DFT results

Task: estimate the HSE06 result for zincblende zinc selenide (#216).
Answer: V/N 23.2 A^3/atom
Measurements on it find a volume of 22.55 Å³/atom (diffraction).

Q: What does r2SCAN+rVV10 give for 1T-zirconium ditelluride (#164)?
A: The flat-surface absorptance averaged over the solar spectrum is 57 %, the quasi-static Q_LSPR (−ε1/ε2) at 633 nm is 0.25, the reflectance (633 nm) is 49 %, the light transmittance τv of a layer of thickness 10 nm under daylight illumination is 57 %, the absolute reflectance anisotropy between polarizations at 633 nm is 31 points and the imaginary part of the interband dielectric function averaged over 800–2500 nm is 15.0.

Q: What does r2SCAN give for Li2TbTl (Fm-3m)?
A: The enthalpy of formation is -0.32 eV per atom.

Task: estimate the r2SCAN, of the electrons alone, at long wavelengths result for LiMgH3 (#146).
Answer: refractive index 1.904 and linear birefringence 0.008